Computed values

crystal, symmetry, system, lab value, functional, remark, result
ordered Ga0.5Al0.5As0.5Sb0.5, Cm, -, -, PBE, -, E_form -0.26 eV per atom
Fe7Ni, Im-3m, +1.6% biaxial strain in the (111) plane, -, PBE, -, magnetic moment per atom 2.32 μB per atom
ordered Ga1.5Al0.5BN3, Amm2, under 2 GPa, -, LDA, -, electron band mass 0.34 mₑ
Na2CaNI, P4/mmm, "ε = +3% along [100], all other strain components zero", -, PBE, -, average distance from each atom to its closest neighbor 2.641 angstrom; minimum first-shell distance around I 3.430 angstrom; longest I bond length in the first coordination shell 3.562 angstrom
ZrNiSi2, Pmn21, +1.6% biaxial strain in the (001) plane, -, r2SCAN, -, DOS within ~0.2 eV of E_F 0.258 states/eV per atom
BaSnZr2O6, Pmm2, "(001) biaxial strain, ε = +1%", -, r2SCAN, -, calculated E_g (direct) 3.252 eV
anatase TiO2, -, "(001) biaxial strain, ε = +2%", "unstrained TiO2 (anatase, I41/amd): highest zone-centre phonon 639 cm⁻¹ (powder, Raman)", Buckingham (force field), without LO-TO splitting, highest-frequency Γ mode without LO–TO splitting 746 1/cm
ordered Ga0.8Al0.2Sb0.2As0.8, I-4m2, -, -, PBE+D3, doubtful: the gap is so narrow that the bands may be inverted, electron band mass 0.02 mₑ
Eu2Zn2As3, C2/m, -, "volume 23.24 Å³/atom (173 K, diffraction)", PBE+U, -, mean atomic volume 23.9 A^3/atom
As4P3I3, -, "freestanding sheet, in-plane ε_xx = ε_yy = +1%", -, r2SCAN, -, calculated E_gap 0.31 eV
ordered Hf0.75Zr0.25N, Imm2, -, -, r2SCAN, -, mean atomic volume 11.6 A^3/atom
CoCu, P-6m2, +2% uniaxial strain along [11-20], -, r2SCAN, -, DOS within ~0.2 eV of E_F 0.589 states/eV per atom; ⟨v_F⟩ 4.842 10⁵ m/s; spin polarisation in the vicinity of the Fermi level -53.28 %; largest on-site spin moment 1.984 Bohr magnetons
FeTaP2Br2, P-6m2, -, -, LDA, -, calculated E_gap 0.00 eV
SnGe5, P3m1, at 1.5 GPa, -, LDA, -, DOS within ~0.2 eV of E_F 0.070 states/eV per atom
ordered HfS0.25Se1.5Te0.25, P3m1, -, -, rev-vdW-DF2, -, DOS within ~0.4 eV of E_F 0.117 states/eV per atom
HO, P41212, -, -, rSCAN, -, hole effective mass (harmonic mean over directions) 5.387 mₑ